| formula | space group | case | expt. | method | remark | cell volume per atom [Å3/atom] |
|---|---|---|---|---|---|---|
| CoPt7Si2 | I4/mmm | - | - | SCAN | doubtful: the cell isn't fully relaxed | 15 |
| Pb$_4$GeSe$_2$Te$_3$ | I4mm | - | - | DFT-r2SCAN | - | 32 |
| LiGe$_2$P$_3$ | Imm2 | - | - | DFT-r2SCAN | - | 20 |
| C$_3$H$_6$NSb | C2/c | at 3 GPa | C3H6NSb (C2/c) at ambient pressure: volume 12.48 Å³/atom (173 K, diffraction) | r2SCAN+D3(BJ) | - | 10 |
| lithium tantalum oxide Li$_2$TaO$_3$ | Immm | - | - | DFT-r2SCAN | - | 9 |
| Al$_5$NAs$_2$Sb$_2$ | R3m | - | - | N12 | - | 22 |
| Pt2Pb5 | R-3m | - | - | DFT (LDA) | - | 26 |
| Co4PtPd2Ni3 | P4mm | - | - | DFT-PBEsol | - | 12 |